First-principles data

NiCo2Fe (No. 10); SevenNet-l3i5 (machine-learned potential); bulk modulus: 157 GPa
Hf2CN (No. 129); HSE; density of states within about 0.4 eV of the Fermi level: 0.152 states/eV per atom
Co2Cu3Ni3 (Pm); GGA-PBEsol; volume: 11 Å³/atom
CaTeO3 (No. 14); GW (G0W0@PBEsol); theoretical smallest direct gap: 5.096 eV
SnV6Ge (No. 200); GGA-PBEsol; volume: 14 Å³/atom
Ag3Ni5 (No. 25); AM05; density of states within about 0.2 eV of the Fermi level: 1.408 states/eV per atom; spin polarisation near the Fermi level: -68.36 %; largest spin moment on one atom: 0.592 μB
CdRh6Ir (No. 123), on the lattice of IrRh6Zn; PET-OMAD-S (machine-learned potential); shear modulus (Hill average): 156.2 GPa; Young's modulus (Hill average): 401.4 GPa; elastic constant C11: 482.9 GPa; elastic constant C12: 224.8 GPa; elastic constant C13: 234.6 GPa; elastic constant C33: 442.8 GPa
POBr3 (No. 31); DFT-LDA; theoretical smallest direct gap: 3.299 eV
Ni2CoTa (No. 123); HSE12s; density of states within about 0.2 eV of the Fermi level: 0.145 states/eV per atom; shear modulus (Hill average): 124.0 GPa; Young's modulus (Hill average): 320.9 GPa; elastic constant C11: 382.1 GPa; elastic constant C12: 216.5 GPa; elastic constant C13: 180.8 GPa
C24H16F4I2N2 (No. 2), +1.2% uniaxial strain along [010]; rVV10; energy relative to the unstrained cell: 0.057 meV/atom; uniaxial stress, positive in tension: 0.069 GPa
Ni4ZrHf2Si4 (No. 71); r²SCAN; lattice constant a: 3.831 Å; lattice constant b: 6.358 Å; lattice constant c: 12.59 Å; density: 8.616 g/cm³; mean distance to the nearest neighbour: 2.446 Å; shortest distance from Ni to its first shell of neighbours: 2.329 Å
CoInS2 (No. 194); r²SCAN; density of states within about 0.2 eV of the Fermi level: 0.407 states/eV per atom
CH4N2Se (No. 129); SevenNet-0+D3(BJ) (machine-learned potential) (remark: doubtful: it relaxed to a cell whose proportions differ from the given one's by over 8%); volume: 11 Å³/atom
TiSr4GeO8 (No. 65); MACE-MPA-0 (machine-learned potential); volume: 14 Å³/atom
Cd3PbSSe3 (No. 156); M05; theoretical smallest direct gap: 3.048 eV
NiLuP2 (No. 65); GGA-PBE; formation energy: -0.8 eV/atom
Ba4Pd4Li3AuZn4 (R3m); r2SCAN+SOC; volume: 24 Å³/atom
chalcopyrite ZnSiP2 (I-42d); evGW0@r2SCAN; theoretical band gap: 2.1 eV [lab value: band gap = 2.1 eV (chalcopyrite, earlier experiments on single crystals)]
In2Y3N5 (No. 71); r²SCAN; formation energy: -1.1 eV/atom
Pt5Os4 (No. 139); TM; density of states within about 0.2 eV of the Fermi level: 0.960 states/eV per atom
Al3Ga5PSb7 (No. 25); PET-OMAD-S (machine-learned potential); lowest optical phonon at the zone centre (negative if imaginary): 41.07 cm⁻¹
Co2TaMg (No. 225); HSE; magnetic moment: 0.3 μB/atom
B4As3P (No. 215); r²SCAN; Poisson's ratio (Hill average): 0.133; Vickers hardness (empirical estimate): 21.91 GPa; longitudinal speed of sound in a polycrystal: 8.524 km/s; transverse speed of sound in a polycrystal: 5.548 km/s; elastic Debye temperature: 767.1 K
PbY2Si (No. 38); MACE-MPA-0 (machine-learned potential); formation energy: -0.6 eV/atom
Ti2ZrBa3O9 (No. 25), +3% biaxial strain in the (010) plane, other dimensions held; r²SCAN; energy relative to the unstrained cell: 21.15 meV/atom; mean in-plane stress, positive in tension: 8.011 GPa
HgAg2SiSe3Te (No. 8); vdW-DF3-opt1; theoretical band gap: 0.0 eV
AgInO (No. 67), at 2.5 GPa; r²SCAN; density of states within about 0.4 eV of the Fermi level: 0.125 states/eV per atom
Sn2AuPdLa (No. 129); r²SCAN; density of states within about 0.2 eV of the Fermi level: 0.387 states/eV per atom
rhombohedral P, -2% biaxial strain in the (0001) plane; r2SCAN+D3(BJ); reflectance at 589 nm: 59.78 %; refractive index at 589 nm: 4.642; extinction coefficient at 589 nm: 3.787; refractive index at 193 nm: 1.469; extinction coefficient at 193 nm: 3.339 [lab value: unstrained P (I-43m): refractive index = 2.1442 (at 589 nm, isotropic form)]
Ga5N4P (No. 119); MACE-MPA-0 (machine-learned potential); lowest optical phonon at the zone centre (negative if imaginary): 81.53 cm⁻¹
BaCuNiF6 (C2); SevenNet-0 (machine-learned potential); volume: 16 Å³/atom
InZr2N MAX phase; MS-B86bl; density of states within about 0.2 eV of the Fermi level: 0.405 states/eV per atom